compound  space group  case  theory  result  experiment
SnZrS4  P-4m2  -  vdW-DF2  calculated band gap E_g 0.91 eV  -
CaGeBr6  Fm-3m  in the unit cell of SrGeBr6  GW (G0W0 from r2SCAN)  calculated smallest direct gap 2.000 eV  -
Rh2USi2  Fmmm  +1.5% equibiaxial strain in (110)  DFT-HSE06  density of states within about 0.4 eV of the Fermi energy 0.337 states/eV per atom; highest spin magnetic moment among all atomic sites 2.107 μB  unstrained Rh2USi2 (ThCr2Si2 type, I4/mmm): ordered moment 2 μB (for U)
FeRu2LaO6  R3  +2.4% (0001) biaxial strain, out-of-plane dimension fixed  DFT-r2SCAN  ⟨d_NN⟩ 2.090 angstrom; min. Fe–1NN distance 2.109 angstrom; longest Fe bond length in the first coordination shell 2.150 angstrom  -
C6H14AgN4O12  P-1  -1% biaxial strain in the (001) plane  rVV10  calculated band gap E_g 0.00 eV  -
Zr2TiS2Se4  P3m1  +1% biaxial strain in the (0001) plane  r2SCAN+D3(BJ)-ATM  mean atomic volume 24.0 Å³/atom  -
foordite tin niobate  -  uniaxial strain ε = -2.4% along [100]  revTPSS  calculated band gap E_g 1.67 eV  unstrained SnNb2O6 (C2/c): optical gap 2.33 eV (roughly, with about 2.45 eV in most powders from a flux, at an unstated temperature, by diffuse reflectance)
Zr3Hf2TiGe2P  Ama2  -  DFT-r2SCAN  heat of formation -0.95 eV atom⁻¹  -
Ca2C  Fm-3m  -  WC  heat of formation 0.29 eV atom⁻¹  -
VMo2Se2Te4  P3m1  -  SCAN+rVV10  highest spin magnetic moment among all atomic sites 1.383 μB  -
Ti2FeAuCo2Al2  P-4m2  -1.5% biaxial strain in the (001) plane  PBEsol+DMFT  maximum long-time d-shell magnetic moment in the paramagnetic phase 0.595 μB; maximum equal-time d-shell moment 1.668 μB; quasiparticle mass renormalization 1.673  -
Ga2PN  Amm2  -  rev-vdW-DF2  mean atomic volume 17.0 Å³/atom  -